Calculated properties

AlInB2P4 (space group P3m1, No. 156), -3% biaxial strain in the (0001) plane
functional: PBEsol
mean atomic volume: 15.9 Å3/atom

Rh2MnY (space group P4/mmm, No. 123)
functional: PET-OMat-S (machine-learned potential)
mean atomic volume: 17.0 Å3/atom

Co3V (space group P63/mmc, No. 194), -2% biaxial strain in the (10-10) plane
functional: MEAM (force field)
mean atomic volume: 11.0 Å3/atom
experiment: unstrained Co3V (P6/mmm): volume 11.21 Å³/atom (diffraction)

PbIn2F4 (space group I4/mmm, No. 139)
functional: rev-vdW-DF2
mean atomic volume: 19.5 Å3/atom

Nb6CuAsP (space group P-6)
functional: PBEsol
mean atomic volume: 16.1 Å3/atom

orthorhombic SnAg3, +1% biaxial strain in the (100) plane
functional: PET-OMat-S (machine-learned potential)
mean atomic volume: 19.6 Å3/atom
experiment: unstrained SnAg3 (Pmmn): volume 18.49 Å³/atom (diffraction)

Ga2Ir4Mg4SiGe (space group I4mm, No. 107)
functional: PET-OMat-S (machine-learned potential)
mean atomic volume: 17.5 Å3/atom

AlAgMgSe3 (space group Cm, No. 8), -1% uniaxial strain along [010]
functional: PET-OMat-S (machine-learned potential)
mean atomic volume: 25.8 Å3/atom

CoLaGe (space group P4/nmm, No. 129), no spin
functional: PBEsol
mean atomic volume: 19.8 Å3/atom
experiment: CoLaGe (P4/nmm): volume 20.60 Å³/atom (diffraction)

IrCo4Ti (space group F-43m, No. 216)
functional: rev-vdW-DF2
mean atomic volume: 11.9 Å3/atom

TlBi2S4Cl (space group C2/m, No. 12), at 1.5 GPa
functional: PET-MAD-S 1.6 (machine-learned potential)
mean atomic volume: 23.5 Å3/atom

Hg2SnPb2Te5 (space group R3m, No. 160)
functional: SevenNet-l3i5 (machine-learned potential)
mean atomic volume: 32.4 Å3/atom

Ga2Mn7O6 (space group C2/m, No. 12)
functional: PET-OMat-S (machine-learned potential)
mean atomic volume: 14.9 Å3/atom

Rh2CrCa (space group P4/mmm, No. 123), at 6 GPa
functional: OFR2
mean atomic volume: 15.3 Å3/atom

MgHF (space group Pmn21)
functional: WC
mean atomic volume: 10.6 Å3/atom

O3-CoNaO2
functional: PBEsol
mean atomic volume: 9.3 Å3/atom